Calculated properties

Measurements on HfTiO4 (orthorhombic, Pbcn) find an optical gap of 3.42 eV (film, annealed, indirect allowed transition, XPS Hf:Ti 0.38:0.62, optical absorption). We ran HSE03 on a (100) slab of hafnium titanate (I-4m2) (3.9 Å slab) and found that its calculated band gap is 5.05 eV.
We ran HSE06@PBE on CsRbO2 (Imm2) and found that its calculated band gap is 3.44 eV.
When Ti2Pt2GeSi (R3m) is calculated with DFT (r2SCAN), the calculated band gap is 1.11 eV.
In experiments on SnSSe (alloy, P-3m1), the band gap is 1.59 eV (nanostructure, diffuse reflectance). When a nanosheet of 1T-SnSSe (2 layers thick) is calculated with PBE0@PBE, the calculated band gap is 2.15 eV.
When Cs2K2Ag2SbBi (Pm) is calculated with hybrid DFT (HSE06), the calculated band gap is 1.43 eV.
We ran PBE0 on SnGeSi8C10 (Pm) and found that its calculated band gap is 2.78 eV.
When a (10-10) slab of Pd3CuSn4 (P-3m1) (10.7 Å slab) is calculated with r2SCAN+D3(BJ)-ATM, the calculated band gap is 0.00 eV.
Measurements on bulk LiIrGa2 (Fm-3m) find a band gap of 0 eV (a metal, no gap). We ran DFT-PBEsol on a (110) slab of Heusler LiIrGa2 (4.3 Å slab) and found that its calculated band gap is 0.00 eV.
When a (001) slab of ZrNi4As2 (P4_2/mnm) (5.6 Å slab) is calculated with DFT (r2SCAN), the calculated band gap is 0.00 eV.
When the (110) surface of ZrPdSn (F-43m) (4.5 Å film) is calculated with HSE06@PBE, the calculated band gap is 0.72 eV.
When PbAs2O6 (P-31m) is calculated with GW (G₀W₀@PBE), the calculated band gap is 3.97 eV.
When a (010) slab of CoNiGeSi (Pmc2_1) (5.8 Å slab) is calculated with revPBE, the calculated band gap is 0.00 eV.